DFT results

Ca3Ir2CrO9 (space group Cmcm) by PBE+U => volume per atom 12.0 Å^3/atom
Ti4Co7Ge6 (space group Im-3m), pressurized to 1.5 GPa by GGA-PBE => volume per atom 13.1 Å^3/atom
TiO2 (titanium dioxide) (space group P3_121), (0001) biaxial strain, ε = +2% by Buckingham (force field) => volume per atom 21.6 Å^3/atom [experimental value: unstrained TiO2 (P42/mnm): volume = 10.39 Å³/atom (diffraction)]
Sn2Si2CGe3 (space group Amm2), under uniaxial strain of +1.5% in the [010] direction by GFN1-xTB (tight binding) => volume per atom 21.6 Å^3/atom
SnAsF (space group P3m1) by optB88-vdW => volume per atom 22.5 Å^3/atom
AgCoO2 (silver cobalt oxide) (space group P4/mmm) by GGA-PBE (remark: not the ground state) => volume per atom 11.5 Å^3/atom
sulvanite-type copper niobium sulfide, under uniaxial strain of +1% in the [001] direction by LDA => volume per atom 19.5 Å^3/atom [experimental value: unstrained Cu3NbS4 (P-43m): volume = 20.80 Å³/atom (294 K, diffraction)]
InSb (indium antimonide) (space group Immm) by revTPSS => volume per atom 26.6 Å^3/atom [experimental value: InSb (F-43m): volume = 34.12 Å³/atom (diffraction)]
SbTaS4 (space group Cm) by PBE+D3(BJ) => volume per atom 21.4 Å^3/atom
TiSiO4 (titanium orthosilicate) (space group P-42_1m) by GGA-PBE => volume per atom 9.3 Å^3/atom
CsCl-type MnHg (space group Pm-3m) by PET-OMat-S (machine-learned potential) => volume per atom 18.5 Å^3/atom [experimental value: volume = 18.38 Å³/atom (diffraction)]
BaSrAl8 (space group Cmmm) by MACE-MPA-0 (machine-learned potential) => volume per atom 22.9 Å^3/atom
WMo7 (space group P2/m) by EAM (force field) => volume per atom 15.7 Å^3/atom
Li2SiO3 (lithium metasilicate) (space group Cmc2_1) by rigid-ion Morse (force field) => volume per atom 10.0 Å^3/atom [experimental value: volume = 9.83 Å³/atom (298 K, diffraction)]
rutile iridium oxide by GGA-PBEsol => volume per atom 10.6 Å^3/atom [experimental value: volume = 10.68 Å³/atom (diffraction)]
GeSi3 (space group P3m1), -2.4% biaxial strain in the (0001) plane by Tersoff (force field) => volume per atom 19.9 Å^3/atom
B2NSb (space group P-6m2) by r2SCAN+rVV10 => volume per atom 18.0 Å^3/atom
ZrHfSe4 (space group Cmmm) by GGA-PBE => volume per atom 26.6 Å^3/atom
Ge11Sn3 (space group Cm) by GFN1-xTB (tight binding) => volume per atom 25.8 Å^3/atom
Ni3TeO6 (space group R3), no spin by GGA-PBEsol => volume per atom 10.1 Å^3/atom [experimental value: Ni3TeO6 (R3): volume = 10.37 Å³/atom (292 K, diffraction)]
GeBi2Te4 (space group I-4m2) by GFN1-xTB (tight binding) => volume per atom 29.2 Å^3/atom [experimental value: GeBi2Te4 (R-3m): volume = 29.61 Å³/atom (diffraction)]
ScAlO3 (scandium aluminate) (space group C2/m), (001) biaxial strain, ε = +0.8% by MACE-MPA-0 (machine-learned potential) => volume per atom 11.7 Å^3/atom [experimental value: unstrained ScAlO3 (Pnma): volume = 9.30 Å³/atom (293 K, diffraction)]
In3GaO6 (space group R3) by MACE-MPA-0+D3(BJ) (machine-learned potential) => volume per atom 12.1 Å^3/atom
β-iron monoboride (space group Pnma) by MACE-MPA-0 (machine-learned potential) => volume per atom 7.8 Å^3/atom [experimental value: volume = 8.23 Å³/atom (300 K, diffraction)]